Within PBE, Mo2Ag2Cu (space group I4mm, #107) (+4.5% shear, axes [100] and [001]) is found to have a mean nearest-neighbour distance of 2.681 Å, a shortest bond length from Cu to its first coordination sphere of 2.657 Å and a distance from copper to the furthest atom in its first coordination sphere of 2.844 Å. Within r²SCAN+rVV10, Fe2Co4InAl (space group R-3m, #166) (+1.2% (0001) biaxial strain) (remark: doubtful) is found to have a DOS near EF (about ±0.2 eV) of 0.411 states/eV per atom and a spin polarization around the Fermi energy of -15.39 %. HfZr3N4 (space group P4/mmm, #123) was studied in PBEsol, where its crystallographic density Dx equals 9.047 g/cm^3, its mean nearest-neighbour distance equals 2.256 Å, its length of lattice vector a equals 3.208 Å, its unit cell dimension c equals 9.064 Å and its avg. NN distance at the Zr site (6 neighbors) equals 2.270 Å. Within PBE0@PBE, Sn2Si3 (space group Cm, #8) (-1% (001) biaxial strain) (remark: doubtful: the step to a band edge, which was taken from another method's bands, may not hold here) is found to have a calculated Eg^dir of 1.530 eV. Within PBEsol, CdHgZn2Te4 (space group R3m, #160) (+0.75% (0001) biaxial strain) is found to have a cell volume per atom of 31.4 Å^3/atom. Ga3AlN4 (space group Pm) (-2.25% biaxial strain in the (001) plane, other dimensions held) was studied in GW (G0W0 from PBE), where its calculated Eg^dir equals 4.065 eV. Measurements on Ga3AlN4 (alloy, P63mc) find a band gap of 3.95 eV (film, 106 nm, 300 K, spectroscopic ellipsometry). parascandolaite (potassium magnesium fluoride) (ε = +3% along [110], all other strain components zero) was studied in PBEsol, where its static k value equals 7.4. When unstrained KMgF3 (Pm-3m) is measured, the static permittivity is 5.39 (single crystal, infrared reflectivity at room temperature). Cs3Mn2NiF9 (space group R-3m, #166) was studied in r²SCAN, where its net magnetization equals 0.13 Bohr magnetons per atom. HfSi4C5 (space group I-4) was studied in SevenNet-l3i5 (machine-learned potential), where its modulus of rigidity (Hill average) equals 91.08 GPa, its Hill Young's modulus EH equals 235.9 GPa, its C11 equals 292.6 GPa, its C12 equals 132.5 GPa, its C13 equals 153.8 GPa and its C33 equals 261.1 GPa. Within PBEsol, Zr2SiGe (space group Pmn21, #31) ((001) in-plane biaxial strain of -3%, no out-of-plane cell relaxation) is found to have a mean nearest-neighbour distance of 2.566 Å, a shortest bond length from Zr to its first coordination sphere of 2.649 Å and a distance from zirconium to the furthest atom in its first coordination sphere of 2.928 Å. Within r²SCAN+D3(BJ), trigonal tellurium (+2% (0001) biaxial strain) is found to have a cell volume per atom of 35.1 Å^3/atom. In experiments on unstrained Te (P3121), the volume is 33.94 Å³/atom (diffraction). HZO (space group P21/m, #11) (-0.8% (001) biaxial strain) was studied in PET-OMat-S+D3(BJ) (machine-learned potential), where its cell volume per atom equals 11.1 Å^3/atom. A free-standing 2D crystal of Sb2SeTe2 (biaxial strain ε∥ = +1.2%) was studied in HSE06@PBE, where its calculated Eg^dir equals 1.167 eV. Si2GeSn (space group P3m1) was studied in r²SCAN, where its frequency of the lowest Γ-point optical mode (negative values denote imaginary frequencies) equals 56.56 cm⁻¹. Within rev-vdW-DF2, fluorite-type SnO2 (space group Fm-3m) (remark: doubtful) is found to have a DOS near EF (about ±0.2 eV) of 0.009 states/eV per atom. Fe2Co3Pt3 (space group P-4m2, #115) (-1.6% (001) biaxial strain) was studied in PBE, where its length of lattice vector a equals 3.683 Å, its unit cell dimension c equals 7.627 Å, its crystallographic density Dx equals 14.03 g/cm^3, its mean nearest-neighbour distance equals 2.598 Å, its shortest bond length from Fe to its first coordination sphere equals 2.594 Å and its distance from iron to the furthest atom in its first coordination sphere equals 2.709 Å. tetragonal LaC2 (space group I4/mmm) (at 6 GPa) was studied in PBE, where its frequency of the lowest Γ-point optical mode (negative values denote imaginary frequencies) equals 302.8 cm⁻¹. zirconium monosilicide (space group Cmmm, #65) was studied in r²SCAN, where its DOS near EF (about ±0.2 eV) equals 0.404 states/eV per atom and its average Fermi velocity equals 4.788 10⁵ m/s. Within PBE, sulvanite-type copper tantalum selenide (ε = -1.5% along [111], all other strain components zero) (remark: doubtful) is found to have a uniaxial stress (tension positive) of -0.914 GPa. TiAlO3 (space group R3c, #161) was studied in MACE-MPA-0 (machine-learned potential), where its modulus of rigidity (Hill average) equals 81.17 GPa, its Hill Young's modulus EH equals 214.1 GPa, its C11 equals 355.0 GPa, its C12 equals 187.1 GPa, its C13 equals 118.8 GPa and its C33 equals 260.8 GPa. tungsten trioxide (space group Pm-3m, #221) was studied in PET-MAD-S 1.6 (machine-learned potential), where its modulus of rigidity (Hill average) equals 118.1 GPa, its Hill Young's modulus EH equals 300.5 GPa, its C11 equals 575.4 GPa, its C12 equals 42.70 GPa and its C44 equals 63.59 GPa. Hf3Zr2C2N3 (space group R3m) (+1.6% biaxial strain in the (0001) plane) was studied in PET-OMAD-S (machine-learned potential), where its cell volume per atom equals 12.1 Å^3/atom. Within PBEsol, LaSb2FeO6 (space group R3, #146) is found to have a calculated electronic band gap of 1.01 eV. Within PBE0, InAlPSb (space group R3m, #160) (uniaxially strained by -1% along [11-20]) is found to have a calculated electronic band gap of 1.21 eV.